Crystal	Space group	System	Method	Remark	Result	observed
Ni3GeSi2	Pmm2	-	DFT (r2SCAN)	-	average volume per atom 12 Å3/atom	-
TaPtS2Se2	Pm	-	r2SCAN+D3(BJ)	-	computed energy gap 0.0 eV	-
WTiMo2S8	Imm2	-	SG4	doubtful: it includes the strain energy of another functional's geometry	formation energy from the elements -0.9 eV/atom	-
AlAgSiS₄	C2	-	hybrid DFT (HSE06)	-	theoretical density 3.113 g/cm3; average nearest-neighbor distance 2.191 angstrom; cell length a 8.082 angstrom; length of lattice vector b 9.584 angstrom; lattice constant c 12.69 angstrom; angle β between the conventional lattice vectors a and c 108.5 degrees	-
VBr₂Cl	Ama2	same cell size and shape as TiBr₂Cl	rVV10	-	net magnetic moment μ 0.5 Bohr magnetons per atom	-
intermetallic Ru₉Ni	P6̄m2	-	DFT-PBEsol	-	computed energy gap 0.0 eV	-
antiperovskite SnBa₃O	Pm3̄m	(001) plane strained biaxially by +1.5%	BLYP	-	average volume per atom 36 Å3/atom	unstrained SnBa3O (Pm-3m): volume 32.34 Å³/atom (diffraction)
zirconium titanium vanadium carbide ZrTi₂VC₄	C2/m	-	revTPSS	doubtful: it includes the strain energy of another functional's geometry	formation energy from the elements -0.8 eV/atom	-
intermetallic PtCo₄Ni₃	Pmm2	-	hybrid DFT (HSE06)	-	average volume per atom 12 Å3/atom	-
Ni₂Zr₃HfGe₂Si₂	Cm	(010) plane strained biaxially by -1.5%	DFT-PBEsol	doubtful: the average over energy may be far from the value at the Fermi level itself, and can even change the other way	DOS near EF (about ±0.2 eV) 0.545 states/eV per atom	-
W4SeTe7	Pm	+2.4% uniaxial strain along [100]	r2SCAN+rVV10	-	me* 0.48 m_0	-
elpasolite YbNaCs₂F₆	-	-	DSH	4f levels left out	computed lowest direct band-gap energy E_dir 12.70 eV	-